Calculated properties

| Compound | Symmetry | System | Theory | Remark | Result | measured |
|---|---|---|---|---|---|---|
| C4H8N10O8 | P-1 | under 3 GPa pressure | r2SCAN+rVV10 | - | directionally averaged hole effective mass (harmonic mean) 3.667 m_e | - |
| Mg2Cd5Se7 | R3m | - | r²SCAN | - | volume 28.1 Å³/atom | - |
| Sc4AgZn2Al | C2 | - | PET-MAD-S 1.6 (machine-learned potential) | - | volume 19.2 Å³/atom | - |
| S | Pm-3m | at 1.5 GPa | r²SCAN | - | K_0 97 GPa | S (Fddd) at ambient pressure: bulk modulus 7.8 GPa (298 K) |
| SnGe3Se3Te | Pm | shear strain of +1.12% between the [010] and [100] directions | HSE06@PBE | - | computed bandgap 0.89 eV | - |
| UAsTe | P4/nmm | - | SevenNet-l3i5 (machine-learned potential) | - | volume 25.1 Å³/atom | volume 25.36 Å³/atom (diffraction) |
| TaZnAl2 | P4/mmm | - | r²SCAN | - | longitudinal acoustic velocity (polycrystalline average) 5.561 km s⁻¹; polycrystalline transverse sound velocity 3.217 km s⁻¹; Debye temperature from elastic wave velocities 428.9 K | - |
| Pt5SSe4Te5 | P3m1 | +0.5% biaxial strain in the (0001) plane | TM | - | near-Fermi-level density of states (DOS, window half-width ≈ 0.4 eV) 0.366 states/eV per atom | - |
| ordered Sn1.5Ge1.5Cl8 | P1 | - | r2SCAN+rVV10 | - | cell parameter a 6.332 Å; unit-cell edge length b 6.952 Å; cell parameter along the c axis 13.18 Å; mass per unit volume 3.312 g/cc; ⟨d_NN⟩ 2.356 Å; minimum distance from Ge to its nearest neighbors 2.189 Å | - |
| KCaHgSb | P-43m | - | LDA | - | volume 27.9 Å³/atom | - |
| NiCdF6 | R-3 | uniaxial strain ∥ [0001]: +2%, transverse dimensions constant | HSE06 | - | computed bandgap 3.83 eV | - |
| TaRuCo2 | I4/mmm | +1.6% biaxial strain parallel to (001) | LDA | - | near-Fermi-level density of states (DOS, window half-width ≈ 0.2 eV) 0.958 states/eV per atom; mean Fermi speed 2.668 10⁵ m/s | - |
| Cs4RbCuSb2 | R-3m | - | r²SCAN | - | electron effective mass m* 0.23 m_e | - |
| MnFeRhGe | F-43m | -0.8% biaxial strain parallel to (111) | LDA | - | orbital moment m_orb of the most strongly magnetic element 0.037 μB | - |
| TiMoCN | R3m | - | PET-OMAD-S (machine-learned potential) | - | volume 9.8 Å³/atom | - |
| Sc3RuGa3Ge2 | P-62m | - | MACE-MPA-0 (machine-learned potential) | without LO-TO splitting | highest-frequency Γ mode without LO–TO splitting 218 cm⁻¹ | - |